DFT results

Calculations on CoHfSi₂ [#47] with r2SCAN meta-GGA yield a density of states within about 0.2 eV of the Fermi level of 0.533 states/eV per atom and a mean Fermi velocity of 4.384 10⁵ m/s.
Calculations on TaSiC₂ [#156] (-0.5% biaxial strain in the (0001) plane) with DFT (PBE) yield a density of states within about 0.2 eV of the Fermi level of 0.218 states/eV per atom.
With DFT-LDA, we obtain for Ti₃Ge₃S₂O₂ [#5] a density of states within about 0.2 eV of the Fermi level of 0.607 states/eV per atom.
With DFT (PBEsol), we obtain for NiCoO₂ [#166] a density of states within about 0.2 eV of the Fermi level of 0.676 states/eV per atom, a mean Fermi velocity of 1.315 10⁵ m/s, a spin polarisation near the Fermi level of -98.79 % and a largest spin moment on one atom of 2.372 μB.
Calculations on AuScGe [#186] (+3% biaxial strain in the (11-20) plane, other dimensions held) with DFT (PBEsol) (remark: doubtful: the average over energy may be far from the value at the Fermi level itself, and can even change the other way) yield a density of states within about 0.2 eV of the Fermi level of 0.318 states/eV per atom.
With DFT-LDA, we obtain for Al₂RhIr [#123] a density of states within about 0.2 eV of the Fermi level of 0.291 states/eV per atom and a mean Fermi velocity of 4.596 10⁵ m/s.
Calculations on body-centered tetragonal indium with PBE+D3(BJ) yield a density of states within about 0.2 eV of the Fermi level of 0.477 states/eV per atom, a mean Fermi velocity of 14.56 10⁵ m/s, an elastic constant C11 of 38.60 GPa, an elastic constant C12 of 43.32 GPa, an elastic constant C13 of 38.81 GPa and an elastic constant C33 of 41.65 GPa. Measurements on In (I4/mmm) find a C11 of 44.5 GPa (single crystal, 293 K), a C12 of 39.5 GPa (single crystal, 293 K), a C13 of 40.5 GPa (single crystal, 293 K) and a C33 of 44.4 GPa (single crystal, 293 K).
With DFT (PBEsol), we obtain for TiMoGeSi3 [C2] a density of states within about 0.2 eV of the Fermi level of 0.423 states/eV per atom.
Calculations on tantalum disulfide [#166] with PBE+D3(BJ) yield a density of states within about 0.2 eV of the Fermi level of 0.471 states/eV per atom, a mean Fermi velocity of 5.488 10⁵ m/s, a Drude plasma energy (mean over directions) of 4.756 eV, a Drude plasma energy (in the basal plane) of 5.695 eV, a Drude plasma energy (along c) of 1.732 eV and a resistivity times mean free path, ρλ (mean over directions) of 13.49 10⁻¹⁶ Ω m². Experimentally, TaS2 (P63/mmc) has a plasma energy of 2.98 eV (single crystal, in the basal plane, in-plane reflectivity) and a plasma energy of 2.98 eV (roughly, in the basal plane, from the integrated optical conductivity, on a single crystal).
With DFT (PBE), we obtain for TiPt2CoSi4 [Pm] (+1.5% uniaxial strain along [010]) a density of states within about 0.2 eV of the Fermi level of 0.371 states/eV per atom, an energy relative to the unstrained cell of 1.118 meV/atom and a uniaxial stress, positive in tension of 1.907 GPa.
With DFT (PBEsol), we obtain for Sn₃Ni₄Si [#6] (+3% biaxial strain in the (010) plane) a density of states within about 0.2 eV of the Fermi level of 0.326 states/eV per atom, an energy relative to the unstrained cell of 6.041 meV/atom and a mean in-plane stress, positive in tension of 2.050 GPa.
With DFT (PBEsol), we obtain for Ru₄NbTaTi₂ [#123] (+2% biaxial strain in the (001) plane, other dimensions held) (remark: doubtful) a density of states within about 0.2 eV of the Fermi level of 0.885 states/eV per atom.
Calculations on Fe2GaN [P21] with DFT (PBEsol) yield a density of states within about 0.2 eV of the Fermi level of 0.632 states/eV per atom, a spin polarisation near the Fermi level of -55.17 % and a largest spin moment on one atom of 1.609 μB.
Calculations on AuCoSi₄ [#166] (+1.6% biaxial strain in the (10-10) plane, other dimensions held) with DFT (PBE) yield a density of states within about 0.2 eV of the Fermi level of 0.372 states/eV per atom and a mean in-plane stress, positive in tension of 4.161 GPa.
Calculations on WC-type molybdenum monocarbide (at 12 GPa) with DFT-LDA yield a density of states within about 0.2 eV of the Fermi level of 0.202 states/eV per atom and a mean Fermi velocity of 5.937 10⁵ m/s.
Calculations on Ni₂Ti₂GeSi₃ [#6] (+2% uniaxial strain along [100], other dimensions held) with DFT (PBE) yield a density of states within about 0.2 eV of the Fermi level of 0.634 states/eV per atom, an energy relative to the unstrained cell of 4.004 meV/atom and a uniaxial stress, positive in tension of 4.643 GPa.
With DFT (PBEsol), we obtain for Ru₂NbTi [#123] (-1.5% uniaxial strain along [110]) a density of states within about 0.2 eV of the Fermi level of 0.771 states/eV per atom, a mean Fermi velocity of 3.613 10⁵ m/s, an energy relative to the unstrained cell of 2.736 meV/atom and a uniaxial stress, positive in tension of -3.447 GPa.
Calculations on Cu2SeI2 [Pmmm] with rev-vdW-DF2 yield a density of states within about 0.2 eV of the Fermi level of 1.007 states/eV per atom.
With DFT (PBEsol), we obtain for an ultrathin sheet of tungsten ditelluride (+4% uniaxial strain in its plane, at right angles to a shortest lattice vector) a density of states within about 0.2 eV of the Fermi level of 0.236 states/eV per atom.
Calculations on Fe₂SSe [#129] (-1.5% biaxial strain in the (001) plane) with r2SCAN+rVV10 (remark: doubtful) yield a density of states within about 0.2 eV of the Fermi level of 0.651 states/eV per atom.
Calculations on tungsten mononitride [#186] with RPBE yield a density of states within about 0.2 eV of the Fermi level of 0.715 states/eV per atom.
Calculations on C15 Al₂Ca with AM05 yield a density of states within about 0.2 eV of the Fermi level of 0.464 states/eV per atom.
With DFT (PBE), we obtain for Si₂GeC [#115] (-1.6% uniaxial strain along [110]) a density of states within about 0.2 eV of the Fermi level of 0.208 states/eV per atom, a mean Fermi velocity of 5.075 10⁵ m/s, an energy relative to the unstrained cell of 1.814 meV/atom and a uniaxial stress, positive in tension of -2.325 GPa.
With DFT (PBE), we obtain for delta′-dititanium nitride [#141] (+3% biaxial strain in the (001) plane, other dimensions held) a density of states within about 0.2 eV of the Fermi level of 0.501 states/eV per atom, an energy relative to the unstrained cell of 31.63 meV/atom and a mean in-plane stress, positive in tension of 12.36 GPa.